Calculations on HfN₄Nb₂Zr [No. 187] with PBEsol yield a mean atomic volume of 11.0 Å³ per atom.
Calculations on B2 AuZn with PBEsol yield a mean atomic volume of 15.3 Å³ per atom. Experiment gives it a volume of 16.23 Å³/atom (diffraction).
With r2SCAN, we obtain for CHfMo [No. 156] an average DOS within approximately ±0.2 eV of the Fermi level of 0.487 states/eV per atom, an average Fermi velocity of 2.142 10⁵ m/s, a ħω_p (directional average) of 1.819 eV, a free-carrier plasma energy in the ab plane of 1.909 eV, a ħω_p,c of 1.623 eV and an orientation-averaged ρλ product of 31.95 10⁻¹⁶ Ω m².
Calculations on zinc-blende BN (+1% (001) biaxial strain, out-of-plane dimension fixed) with PBEsol yield an elastic strain energy of 3.403 meV/atom and a mean in-plane normal stress in the tension-positive convention of 9.356 GPa.
With PET-OMAD-S (machine-learned potential), we obtain for Al₄Co₃Ru [No. 229] a B_0 of 186 GPa.
With PET-OMAD-S (machine-learned potential), we obtain for alpha-CoNaO₂ a modulus of rigidity (Hill average) of 84.86 GPa, a modulus of elasticity (Hill average) of 214.6 GPa, a single-crystal elastic constant C11 of 311.7 GPa, a single-crystal elastic constant C12 of 95.74 GPa, a single-crystal elastic constant C13 of 90.43 GPa and a single-crystal elastic constant C33 of 213.4 GPa.
Calculations on AuCs [No. 221] with revPBE yield a calculated direct band gap of 1.415 eV.
Calculations on ordered Ge₀.₂₅Si₀.₇₅ [No. 156] (ε_biax = -3% in the (0001) plane) with TASK yield a calculated band gap of 0.74 eV.
Calculations on ordered Sn₀.₅Si₀.₅O₂ [No. 82] (uniaxial strain ε = -1.2% along [001]) with PBEsol (remark: without LO-TO splitting) yield an ω_max(Γ) of 939 cm-1.
Calculations on LaGeSi [P63/mmc] (on the lattice of LaCuSi) with PBEsol yield an out-of-plane (c-axis) ρλ product of 10.53 10⁻¹⁶ Ω m².
Calculations on HgCdS2 [R3m] with PET-OMAD-S (machine-learned potential) yield a modulus of rigidity (Hill average) of 15.47 GPa, a modulus of elasticity (Hill average) of 42.71 GPa, a single-crystal elastic constant C11 of 86.36 GPa, a single-crystal elastic constant C12 of 49.65 GPa, a single-crystal elastic constant C13 of 43.29 GPa and a single-crystal elastic constant C33 of 90.42 GPa.
With SevenNet-l3i5 (machine-learned potential), we obtain for GeMgO₂ [No. 166] a lowest zone-centre optic mode frequency (negative when imaginary) of -78.70 cm-1.
With RPBE, we obtain for Cu₃Pt [No. 47] a calculated band gap of 0.00 eV. Experiment gives Cu3Pt (disordered fcc (A1), Fm-3m) a band gap of 0 eV (metallic, no gap).
With SCAN, we obtain for BeS₂Zn [No. 115] (remark: without LO-TO splitting) an ω_max(Γ) of 567 cm-1.
With LDA, we obtain for AsBa₂Bi₃Mg₄ [No. 8] a hole effective mass m_h* harmonically averaged over directions of 0.147 m₀ and an alloy formation enthalpy from the P3̄m1 parent compounds BaMg₂Bi₂ and BaMg₂As₂ of 20.09 meV/atom.
With r2SCAN, we obtain for Al₂C₂HfZr₃ [No. 156] a mean atomic volume of 17.2 Å³ per atom.
With r2SCAN, we obtain for NbMoHfC [P-6m2] a lowest zone-centre optic mode frequency (negative when imaginary) of -51.18 cm-1.
With PBEsol, we obtain for rock-salt CTi (strained +1.12% in shear between [110] and [001]) an average distance from each atom to its closest neighbor of 2.147 Å, a shortest C–neighbor distance in the first coordination shell of 2.147 Å and a longest C bond length in the first coordination shell of 2.147 Å.
With PBE+D3(BJ), we obtain for niningerite (MgS) (ε_biax = +1% in the (001) plane) (remark: doubtful) a hole effective mass m_h* harmonically averaged over directions of 0.504 m₀.
With PBEsol, we obtain for NaI [Fm-3m] a longitudinal sound speed in the polycrystalline material of 2.775 km/s, a shear sound speed (polycrystalline) of 1.551 km/s and a θ_D from the mean sound velocity of 160.4 K. Measurements on it find a longitudinal speed of sound of 2.72 km/s (298 K), a transverse speed of sound of 1.518 km/s (NaCl structure, polycrystal, derived from elastic constants and density, VRH average) and a Debye temperature of 167 K (single crystal, from elastic constants, sound velocities measured down to 4.2 K).
With CHGNet 0.3.0+D3(BJ) (machine-learned potential), we obtain for AgBiCl₆Rb₂ [No. 225] a mean atomic volume of 30.4 Å³ per atom.
Calculations on gamma-CMo with PBEsol yield a ρλ perpendicular to the c-axis of 15.14 10⁻¹⁶ Ω m² and an out-of-plane (c-axis) ρλ product of 18.34 10⁻¹⁶ Ω m².
Calculations on CuNbRhRu [No. 99] (in the unit cell of NbRuRhAl) with r2SCAN yield a ρλ perpendicular to the c-axis of 10.85 10⁻¹⁶ Ω m² and an out-of-plane (c-axis) ρλ product of 33.85 10⁻¹⁶ Ω m².
Calculations on Mo₂Ta [No. 139] with PBEsol yield an average DOS within approximately ±0.2 eV of the Fermi level of 0.424 states/eV per atom, an average Fermi velocity of 7.898 10⁵ m/s, a modulus of rigidity (Hill average) of 116.5 GPa, a modulus of elasticity (Hill average) of 304.1 GPa, a single-crystal elastic constant C11 of 456.7 GPa and a single-crystal elastic constant C12 of 161.8 GPa.